| compound | space group | lab value | method | theoretical band gap [eV] |
|---|---|---|---|---|
| Na3LiF4 | Pm-3m | - | HSEsol | 8.9 |
| Mg2GeSiN4 | Pc, monoclinic | - | G0W0 with spin-orbit coupling | 5.5 |
| Al8O7Cl8 | P21/m, monoclinic | - | r²SCAN+rVV10 | 2.0 |
| Al3TiO6 | P1 | - | r²SCAN+U | 1.9 |
| Th3SbN3 | P42/mnm | - | G0W0 with spin-orbit coupling | 1.1 |
| Na3NbO4 | P4122 | - | HSE06 hybrid DFT | 5.5 |
| RaCu2TiS4 | Ama2 | - | HSE06 hybrid DFT | 2.5 |
| Be2SiO4 | I-42d, tetragonal | Be2SiO4 (R-3): band gap 8.5 eV (single crystal, 300 K, estimate from VUV reflection and luminescence excitation spectra) | HSE06 hybrid DFT | 8.0 |
| ZnBeSe2 | Pm, monoclinic | - | HSE06 hybrid DFT | 3.1 |
| SrLaCdNbO6 | P21, monoclinic | - | HSE06 hybrid DFT | 5.0 |
| Al4V2O9 | P-3c1, trigonal | - | HSE06 hybrid DFT | 2.6 |
| NaNbO2 | P63/mmc | - | DD-RSH-CAM with spin-orbit coupling | 2.5 |